Computed values

According to DFT-PBEsol, InGaC3N6 (R3c) has a density ρ of 3.616 g/cm3, a ⟨d_NN⟩ of 1.389 angstrom, an a-axis lattice constant of 5.852 angstrom, a lattice parameter c of 28.30 angstrom, an average bond length from Ga to its 6 closest atoms of 2.069 angstrom and an average bond length from In to its 6 closest atoms of 2.231 angstrom.
At the DFT-PBE level, CdZn3Se2STe (Cmm2) shows a density ρ of 5.082 g/cm3, a ⟨d_NN⟩ of 2.478 angstrom, an a-axis lattice constant of 8.312 angstrom, a lattice parameter b of 8.333 angstrom, a lattice parameter c of 11.81 angstrom and an average bond length from Se to its 4 closest atoms of 2.571 angstrom.
According to DFT-PBEsol, the hafnium niobium boride HfNbB4 (Immm) has a density ρ of 9.263 g/cm3, a ⟨d_NN⟩ of 2.013 angstrom, an a-axis lattice constant of 3.113 angstrom, a lattice parameter b of 5.382 angstrom, a lattice parameter c of 6.732 angstrom and an average bond length from Hf to its 12 closest atoms of 2.462 angstrom.
At the DFT-r2SCAN level, In2AlGa3Sb2As4 (C2) shows a density ρ of 5.239 g/cm3, a ⟨d_NN⟩ of 2.542 angstrom, an a-axis lattice constant of 5.963 angstrom, a lattice parameter b of 18.00 angstrom, a lattice parameter c of 5.961 angstrom and an angle between the a and c axes of the conventional cell of 90.38 deg.
At the DFT-PBE level, the aluminum indium gallium nitride AlIn2Ga3N6 (C2/m) shows a density ρ of 7.123 g/cm3, a ⟨d_NN⟩ of 2.118 angstrom, an a-axis lattice constant of 5.387 angstrom, a lattice parameter b of 9.406 angstrom, a lattice parameter c of 5.355 angstrom and an angle between the a and c axes of the conventional cell of 109.1 deg.
Experimentally, TiBr4 (β, Pa-3) has a density of 3.37 g/cm³ (298 K). According to r2SCAN+D3(BJ), titanium(IV) bromide (C2/c) has a density ρ of 4.172 g/cm3, a ⟨d_NN⟩ of 2.414 angstrom, an a-axis lattice constant of 12.28 angstrom, a lattice parameter b of 7.539 angstrom, a lattice parameter c of 6.320 angstrom and an angle between the a and c axes of the conventional cell of 90.54 deg.
According to DFT-PBE, Ga6As2PSb3 (P31m) has a density ρ of 5.076 g/cm3, a ⟨d_NN⟩ of 2.503 angstrom, an a-axis lattice constant of 7.258 angstrom, a lattice parameter c of 6.916 angstrom, an average bond length from As to its 4 closest atoms of 2.551 angstrom and an average bond length from P to its 4 closest atoms of 2.449 angstrom.
At the DFT-PBE level, Hf4Ni4Si3Ge (P-43m) shows a density ρ of 9.399 g/cm3, a ⟨d_NN⟩ of 2.503 angstrom, an a-axis lattice constant of 5.802 angstrom, an average bond length from Si to its 4 closest atoms of 2.503 angstrom and an average bond length from Ge to its 4 closest atoms of 2.540 angstrom.
According to DFT-PBEsol, Ga4SbAs3 (P-43m) has a density ρ of 5.325 g/cm3, a ⟨d_NN⟩ of 2.499 angstrom, an a-axis lattice constant of 5.799 angstrom, an average bond length from Sb to its 4 closest atoms of 2.591 angstrom and an average bond length from As to its 4 closest atoms of 2.486 angstrom.
At the DFT-r2SCAN level, In4Ga4As7P (Pm) shows a density ρ of 5.341 g/cm3, a ⟨d_NN⟩ of 2.493 angstrom, an a-axis lattice constant of 10.15 angstrom, a lattice parameter b of 4.135 angstrom, a lattice parameter c of 10.16 angstrom and an angle between the a and c axes of the conventional cell of 109.5 deg.
According to DFT-PBE, the Ir-Pt-Al compound IrPt2Al4 (Cm) has a density ρ of 9.279 g/cm3, a ⟨d_NN⟩ of 2.511 angstrom, an a-axis lattice constant of 11.62 angstrom, a lattice parameter b of 3.997 angstrom, a lattice parameter c of 5.590 angstrom and an angle between the a and c axes of the conventional cell of 107.9 deg.
At the DFT-PBEsol level, Al5As3Sb2 (Cm) shows a density ρ of 3.970 g/cm3, a ⟨d_NN⟩ of 2.501 angstrom, an a-axis lattice constant of 13.73 angstrom, a lattice parameter b of 4.160 angstrom, a lattice parameter c of 10.16 angstrom and an angle between the a and c axes of the conventional cell of 119.6 deg.
According to DFT-PBEsol, the aluminum gallium antimonide Al3GaSb4 (P-43m) has a density ρ of 4.540 g/cm3, a ⟨d_NN⟩ of 2.661 angstrom, an a-axis lattice constant of 6.156 angstrom, an average bond length from Ga to its 4 closest atoms of 2.657 angstrom and an average bond length from Al to its 4 closest atoms of 2.668 angstrom.
According to DFT-PBE, BST 50/50 (R3m) has a density ρ of 5.388 g/cm3, a ⟨d_NN⟩ of 2.048 angstrom, an a-axis lattice constant of 5.651 angstrom, a lattice parameter c of 13.93 angstrom, an average bond length from Ba to its 12 closest atoms of 2.834 angstrom and an average bond length from Sr to its 12 closest atoms of 2.835 angstrom.
At the DFT-PBE level, the copper aluminum gallium sulfide Cu2AlGaS4 (I-4) shows a density ρ of 3.861 g/cm3, a ⟨d_NN⟩ of 2.296 angstrom, an a-axis lattice constant of 5.349 angstrom, a lattice parameter c of 10.58 angstrom, an average bond length from Al to its 4 closest atoms of 2.284 angstrom and an average bond length from Ga to its 4 closest atoms of 2.318 angstrom.
At the DFT-PBEsol level, HfSn2GeSi2N8 (Pm) shows a density ρ of 5.762 g/cm3, a ⟨d_NN⟩ of 1.845 angstrom, an a-axis lattice constant of 8.123 angstrom, a lattice parameter b of 3.178 angstrom, a lattice parameter c of 8.301 angstrom and an angle between the a and c axes of the conventional cell of 118.0 deg.
At the DFT-r2SCAN level, BaSrZrTiO6 (F-43m) shows a density ρ of 5.703 g/cm3, a ⟨d_NN⟩ of 2.163 angstrom, an a-axis lattice constant of 8.122 angstrom, an average bond length from Ba to its 12 closest atoms of 2.872 angstrom and an average bond length from Sr to its 12 closest atoms of 2.872 angstrom.
At the DFT-PBEsol level, Y2Sc3InAl2N8 (Pm) shows a density ρ of 5.396 g/cm3, a ⟨d_NN⟩ of 2.215 angstrom, an a-axis lattice constant of 5.533 angstrom, a lattice parameter b of 3.200 angstrom, a lattice parameter c of 10.47 angstrom and an angle between the a and c axes of the conventional cell of 99.95 deg.
At the DFT-r2SCAN level, Ge2BiSbS5 (Cm) shows a density ρ of 4.711 g/cm3, a ⟨d_NN⟩ of 2.467 angstrom, an a-axis lattice constant of 12.39 angstrom, a lattice parameter b of 5.517 angstrom, a lattice parameter c of 8.692 angstrom and an angle between the a and c axes of the conventional cell of 131.0 deg.
According to DFT-r2SCAN, the hafnium zirconium tungsten nitride Hf2ZrW3N6 (P3) has a density ρ of 12.92 g/cm3, a ⟨d_NN⟩ of 2.093 angstrom, an a-axis lattice constant of 5.246 angstrom, a lattice parameter c of 5.843 angstrom, an average bond length from Hf to its 3 closest atoms of 2.152 angstrom and an average bond length from Zr to its 3 closest atoms of 2.225 angstrom.
In experiments on SiO2 (Pbcn), the density is 4.3 g/cm³ (seifertite) and a = 4.099, b = 5.018, c = 4.547 Å (powder, on the paper's own axes). According to DFT-PBEsol, α-PbO2-type silicon(IV) oxide has a density ρ of 4.306 g/cm3, a ⟨d_NN⟩ of 1.771 angstrom, an a-axis lattice constant of 4.084 angstrom, a lattice parameter b of 5.044 angstrom, a lattice parameter c of 4.501 angstrom and an average bond length from Si to its 6 closest atoms of 1.788 angstrom.
In experiments on In6WO12 (R-3), a = 9.472, c = 8.939 Å (diffraction). At the DFT-r2SCAN level, the indium tungsten oxide In6WO12 (R-3) shows a density ρ of 7.505 g/cm3, a ⟨d_NN⟩ of 2.024 angstrom, an a-axis lattice constant of 9.536 angstrom, a lattice parameter c of 8.973 angstrom and an average bond length from In to its 6 closest atoms of 2.199 angstrom.
At the DFT-r2SCAN level, Na3BSe3 (C2/c) shows a density ρ of 3.221 g/cm3, a ⟨d_NN⟩ of 2.383 angstrom, an a-axis lattice constant of 12.24 angstrom, a lattice parameter b of 6.912 angstrom, a lattice parameter c of 8.735 angstrom and an angle between the a and c axes of the conventional cell of 117.9 deg.
At the DFT-PBE level, Ag4CaCdN2I2 (I4/mmm) shows a density ρ of 7.001 g/cm3, a ⟨d_NN⟩ of 2.512 angstrom, an a-axis lattice constant of 6.628 angstrom, a lattice parameter c of 9.350 angstrom and an average bond length from Ca to its 2 closest atoms of 2.452 angstrom.
According to DFT-PBE, Cs2PbCdBr5Cl (P4/mmm) has a density ρ of 4.408 g/cm3, a ⟨d_NN⟩ of 3.063 angstrom, an a-axis lattice constant of 8.149 angstrom, a lattice parameter c of 5.789 angstrom, an average bond length from Cl to its 2 closest atoms of 2.894 angstrom and an average bond length from Br to its 2 closest atoms of 2.884 angstrom.
At the DFT-PBEsol level, the Y-Ta-Mo compound YTaMo4 (F-43m) shows a density ρ of 10.15 g/cm3, a ⟨d_NN⟩ of 2.815 angstrom, an a-axis lattice constant of 7.535 angstrom and an average bond length from Mo to its 6 closest atoms of 2.664 angstrom.
At the DFT-PBEsol level, the hafnium titanium vanadium oxide HfTi2VO8 (P2) shows a density ρ of 5.324 g/cm3, a ⟨d_NN⟩ of 1.920 angstrom, an a-axis lattice constant of 5.376 angstrom, a lattice parameter b of 5.388 angstrom, a lattice parameter c of 5.567 angstrom and an angle between the a and c axes of the conventional cell of 118.8 deg.
According to DFT-PBE, Sn2Ge2CSi7 (Cm) has a density ρ of 3.865 g/cm3, a ⟨d_NN⟩ of 2.271 angstrom, an a-axis lattice constant of 12.92 angstrom, a lattice parameter b of 3.906 angstrom, a lattice parameter c of 11.11 angstrom and an angle between the a and c axes of the conventional cell of 115.0 deg.
At the DFT-PBE level, the potassium tantalum niobium oxide K2TaNbO6 (P4/mmm) shows a density ρ of 5.702 g/cm3, a ⟨d_NN⟩ of 2.179 angstrom, an a-axis lattice constant of 5.693 angstrom, a lattice parameter c of 4.025 angstrom and an average bond length from K to its 12 closest atoms of 2.847 angstrom.
According to DFT-PBEsol, Ge2BiSbSe5 (Cm) has a density ρ of 6.215 g/cm3, a ⟨d_NN⟩ of 2.667 angstrom, an a-axis lattice constant of 12.75 angstrom, a lattice parameter b of 5.686 angstrom, a lattice parameter c of 9.003 angstrom and an angle between the a and c axes of the conventional cell of 134.5 deg.
At the DFT-r2SCAN level, Ta2W4CN5 (Cm) shows a density ρ of 15.57 g/cm3, a ⟨d_NN⟩ of 2.191 angstrom, an a-axis lattice constant of 5.804 angstrom, a lattice parameter b of 5.749 angstrom, a lattice parameter c of 7.675 angstrom and an angle between the a and c axes of the conventional cell of 100.9 deg.
At the DFT-PBEsol level, the hafnium ruthenium bismuth phosphide Hf3Ru3BiP2 (P-6) shows a density ρ of 12.59 g/cm3, a ⟨d_NN⟩ of 2.560 angstrom, an a-axis lattice constant of 6.650 angstrom, a lattice parameter c of 3.823 angstrom and an average bond length from P to its 9 closest atoms of 2.568 angstrom.